First-principles data

[PBEsol] Pb₂TiBeCa in P4/nmm, No. 129: computed bandgap energy = 0.0 eV
[r²SCAN] LiGaSe2 in Ima2 (remark: doubtful: it includes the strain energy of another functional's geometry): energy relative to the R3m ordering = -40.08 meV per atom
[GW (G₀W₀@PBEsol)] Ru₄Ge₃Sn in R3, No. 146 (remark: doubtful: the step to a band edge, which was taken from another method's bands, may not hold here): computed bandgap energy = 0.2 eV
[MACE-MPA-0 (machine-learned potential)] HfZr3Ti2N6 in Amm2: bulk modulus K = 265 GPa
[PBEsol] YNiC2 in Amm2: mass density = 6.030 g/cc, mean nearest-neighbor separation = 1.817 Å, unit-cell edge length a = 3.555 Å, cell length b = 4.483 Å, lattice parameter c = 5.931 Å, mean bond length between the Y site and its 14 nearest neighbours = 2.755 Å; vs expt.: a = 3.572, b = 4.507, c = 6.032 Å (single crystal, 320 K, single-crystal X-ray diffraction, on the paper's own axes)
[LAK] ScInYN3 in C2/m (remark: doubtful: it includes the strain energy of another functional's geometry): formation energy per atom = -1.2 eV/atom
[r²SCAN] ReTiS₄, 2D sheet: D(E) averaged from about 0.2 eV below to about 0.2 eV above EF = 0.258 states/eV per atom
[optB88-vdW] WSeTe in P63mc: orientationally averaged effective hole mass (harmonic average) = 0.948 mₑ
[MACE-MPA-0 (machine-learned potential)] HfC (hafnium monocarbide) in Fm3̄m, No. 225, using the TiC cell parameters: G_Hill = 290.5 GPa, polycrystalline Young's modulus (Hill) = 739.5 GPa, second-order elastic constant C11 = 1117 GPa, second-order elastic constant C12 = 255.8 GPa, second-order elastic constant C44 = 222.2 GPa, Hill-averaged Poisson ratio = 0.273; vs expt.: unstrained HfC (NaCl type, Fm-3m): Young's modulus = 424.4 GPa (298 K, sample density 11.94 g/cm3, not fully dense); unstrained HfC (cubic, Fm-3m): Poisson's ratio = 0.18; unstrained HfC (rock salt, Fm-3m): shear modulus = 179 GPa
[revTPSS] hexagonal SnPt: computed bandgap energy = 0.0 eV; vs expt.: band gap = 0 eV (B8_1, a metal, no gap)
[HSE06@PBE] InP₃O₉ (indium metaphosphate) in Cc, No. 9: computed Eg^dir = 6.663 eV
[SevenNet-l3i5 (machine-learned potential)] ZrAl₂PbO₆ in P3̄m1, No. 164: G_Hill = 49.10 GPa, polycrystalline Young's modulus (Hill) = 132.2 GPa, second-order elastic constant C11 = 168.5 GPa, second-order elastic constant C12 = 108.1 GPa, second-order elastic constant C13 = 125.4 GPa, second-order elastic constant C33 = 284.5 GPa